Calculated properties

In4SiGeS2Te4 (space group Amm2)
functional: r2SCAN-L
density of states within about 0.4 eV of the Fermi level: 0.404 states/eV per atom

10H-silicon carbide (space group No. 156), pressurized to 8 GPa
functional: Tersoff (force field)
volume: 10.0 Å³ per atom
expt.: SiC (P3m1) at ambient pressure: volume = 10.34 Å³/atom (diffraction)